DFT results

Cd4Te3S (R3m) / DFT-r2SCAN / theoretical band gap: 0.66 eV
Sr2Si5N8 (Pmn2_1) / DFT-r2SCAN / theoretical band gap: 3.73 eV [experiment: optical gap = 4.68 eV (at an unstated temperature, by diffuse reflection, on a powder)]
KIn2PTe2 (P-4m2) / r²SCAN+rVV10 / theoretical band gap: 0.79 eV
CdBeO2 (I-42d) / DFT-HSE06 / theoretical band gap: 2.93 eV
InSnS2 (R-3m) / r²SCAN+rVV10 / theoretical band gap: 0.00 eV
BaGaON (Cmce) / DFT-r2SCAN / theoretical band gap: 1.85 eV
MgGa2SiP4 (I-42m) / r²SCAN+rVV10 / theoretical band gap: 1.74 eV
GeSi4Se6 (F-43m) / DFT-r2SCAN / theoretical band gap: 1.77 eV
Hf3B3N (R-3m) / DFT-r2SCAN / theoretical band gap: 0.00 eV
Tl2BaSnTe4 (P-42_1c) / G0W0 with spin-orbit coupling / theoretical band gap: 0.92 eV
Be5PtTe6 (P42/mmc) / DFT-r2SCAN / theoretical band gap: 0.37 eV
Ca3GeN3 (R-3) / DFT-HSE06 / theoretical band gap: 1.25 eV
Al2SnSb2 (Pnma) / HSE06+D3 / theoretical band gap: 1.16 eV
TbBiO3 (R-3) / DFT-HSE06 (remark: 4f levels left out) / theoretical band gap: 4.09 eV
TiTaVO6 (I4_1md) / r²SCAN+U / theoretical band gap: 1.09 eV
NaHgCdInTe4 (I-4) / DFT-HSE06 / theoretical band gap: 1.13 eV